How well do first-principles methods describe C8H10O4 (P21)?

Volume: calculated: rVV10 8.314 Å³/atom; HSE06+D3 8.443 Å³/atom; r²SCAN+D3(BJ) 8.331 Å³/atom; r²SCAN+D3(BJ)-ATM 8.419 Å³/atom | lab: 8.64 Å³/atom (291 K, diffraction)